orthorhombic inverse perovskite Sr3SiO: calculated and measured properties

Band gap: lab: 0.84 eV (optical gap, from a Tauc plot for a direct gap, at room temperature, by diffuse reflectance, on a pressed powder) | calculated: TASK 1.17 eV; r2SCAN+D4 0.55 eV; r²SCAN 0.56 eV; AM05 0.30 eV; PBEsol0 1.34 eV; GW (G0W0 from r2SCAN) 0.94 eV; HSE 0.76 eV; PBE0 1.33 eV; GGA-PBE 0.44 eV; mBEEF 0.79 eV; BLYP 0.37 eV; GGA-PBEsol 0.28 eV; LDA 0.24 eV; HSE12s 0.69 eV
Volume: lab: 25.54 Å³/atom (diffraction) | calculated: HSE 25.62 Å³/atom; r2SCAN+rVV10 25.33 Å³/atom; GGA-PBEsol 24.91 Å³/atom; MACE-MPA-0+D3(BJ) (machine-learned potential) 24.78 Å³/atom; r2SCAN+D4 25.47 Å³/atom; PBE0 25.59 Å³/atom; PET-OMAD-S (machine-learned potential) 24.87 Å³/atom; SevenNet-l3i5+D3(BJ) (machine-learned potential) 25.2 Å³/atom; r²SCAN 25.66 Å³/atom; MACE-MPA-0 (machine-learned potential) 25.64 Å³/atom; GGA-PBE 26.05 Å³/atom; SevenNet-0 (machine-learned potential) 26.18 Å³/atom